First-principles data

Cd3STe2 in No. 44; DFT (r2SCAN); calculated bandgap: 0.97 eV
Sc2RePt3Si4 in No. 115, fixed Y2RePt3Si4 cell; PBEsol+SOC; density of states within about 0.2 eV of the Fermi energy: 0.443 states/eV per atom
CdZnSSe in No. 160, [1-100], [0001] shear strain component = +3.38%; DFT (r2SCAN); directionally averaged hole effective mass (harmonic mean): 0.375 mₑ; strain energy: 1.456 meV atom⁻¹; shear stress σs: 0.580 GPa
YbFeIn5 in No. 123; DFT-PBEsol (remark: not the ground state; 4f moments left out); magnetization M: 0.21 Bohr magnetons per atom
Co4CdIn3 in No. 123; DFT (LDA); density of states within about 0.2 eV of the Fermi energy: 0.657 states/eV per atom
chalcopyrite CdGeP2, biaxial ε∥ = +1.5%, (001) plane; DFT-PBEsol; atomic volume: 22.4 Å3/atom [lab value: unstrained CdGeP2 (I-42d): volume = 22.15 Å³/atom (diffraction)]
Al3PAs2 in No. 164; vdW-DF; formation energy per atom: -0.29 eV per atom
Li12As2BiP in No. 44, [010] axis strained uniaxially by -3.6%; DFT-PBEsol; strain energy: 6.669 meV atom⁻¹; longitudinal stress in uniaxial tension (+) or compression (−): -3.670 GPa
MgYPd in No. 189; DFT (r2SCAN); formation energy per atom: -0.71 eV per atom
Hg5SnSe4Te2 in No. 25; DFT (r2SCAN); atomic volume: 26.6 Å3/atom
In2SSe2 in No. 109, under 2 GPa pressure; MN12-SX; energy at which optical absorption first reaches 10 per micrometre: 3.184 eV; reflectivity at 589 nm: 19.80 %; refractive index at a wavelength of 589 nm: 2.601; absorption index k at 589 nm: 0.069; refractive index at a wavelength of 193 nm: 1.996; absorption index k at 193 nm: 2.131
RuPd3Co2 in No. 156; PET-OMat-S (machine-learned potential); elastic stiffness constant C44: 58.60 GPa; polycrystalline Poisson's ratio ν (Hill average): 0.327; longitudinal wave speed cL in a polycrystal: 5.170 km s⁻¹; isotropic aggregate VS: 2.622 km s⁻¹; elastic-constant Debye temperature TD: 365.7 K
Ti4AgAl5 in No. 123; hybrid DFT (HSE06) (remark: doubtful: it includes the strain energy of another functional's geometry); formation energy per atom: -0.40 eV per atom
Co2Pt2Ni7 in No. 12; DFT (r2SCAN); density of states within about 0.4 eV of the Fermi energy: 1.044 states/eV per atom; spin polarisation of the electronic states near the Fermi level: -69.85 %; largest atomic spin magnetic moment: 1.964 μ_B
VIr2Zn in P4/mmm; DFT (r2SCAN); B0: 237 GPa
SbN3 in No. 146; DFT (LDA); atomic volume: 12.3 Å3/atom
Y4Rh2Co2BC in I4/mmm; DFT-PBEsol; atomic volume: 17.2 Å3/atom
Pd3Sb in Pm-3m; MS-PBEl; atomic volume: 16.0 Å3/atom
NiAg5 in No. 65; SevenNet-l3i5 (machine-learned potential); atomic volume: 17.0 Å3/atom
Co4ZnAl3 in No. 123, fixed Co4ZnGa3 cell; DFT (r2SCAN); nearest-neighbor distance averaged over all atoms: 2.444 Å; average distance from the Al site to its 8 nearest neighbors: 2.453 Å
Sc3TaSn2 in No. 164; DFT (r2SCAN); mass density: 7.212 g cm⁻³; nearest-neighbor distance averaged over all atoms: 2.916 Å; unit-cell edge length a: 4.935 Å; unit-cell parameter c: 6.039 Å; average distance from the Sc site to its 14 nearest neighbors: 3.238 Å
GaSc2N3 in No. 63, Cmcm-type order, 22% pairs of dissimilar atoms; vdW-DF3-opt1 (remark: doubtful: it includes the strain energy of another functional's geometry); ΔE relative to the Amm2 configuration: -24.99 meV atom⁻¹
Sn3GeO in Cmcm; DFT (r2SCAN); mass density: 6.981 g cm⁻³; nearest-neighbor distance averaged over all atoms: 2.560 Å; unit-cell edge length a: 3.944 Å; b: 11.85 Å; unit-cell parameter c: 9.057 Å; average distance from the Sn site to its 2 nearest neighbors: 2.549 Å
Sr3Tl in No. 123; vdW-DF3-opt2 (remark: doubtful: it includes the strain energy of another functional's geometry); formation energy per atom: -0.24 eV per atom
ZrAl3-type Pd3In, biaxial ε∥ = -0.5%, (110) plane; PET-OMAD-S (machine-learned potential); atomic volume: 15.6 Å3/atom
CuPtCo2O4 in No. 13, under 6 GPa pressure; DFT (r2SCAN); atomic volume: 9.8 Å3/atom
Ca3Sc2O6 in No. 139; MACE-MPA-0+D3(BJ) (machine-learned potential); formation energy per atom: -3.33 eV per atom
Y2CoNi4Si3 in P-4m2, at 4 GPa; DFT-PBEsol; atomic volume: 14.0 Å3/atom
KrF2 in P42/mnm, at 4 GPa; PBEsol+D3(BJ); enthalpy difference with respect to the I4/mmm structure: 39.63 meV atom⁻¹
Al5GaSb5As in No. 1; PET-OMAD-S+D3(BJ) (machine-learned potential); lowest optical-branch frequency at the BZ center (negative for an imaginary mode): 56.08 cm⁻¹
Zr2CoNiSi2 in R-3m; DFT-PBEsol (remark: without LO-TO splitting); highest-frequency Γ mode without LO–TO splitting: 348 cm⁻¹
RbNa2Ag3P2 in No. 166; DFT-PBEsol; elastic-constant Debye temperature TD: 222.8 K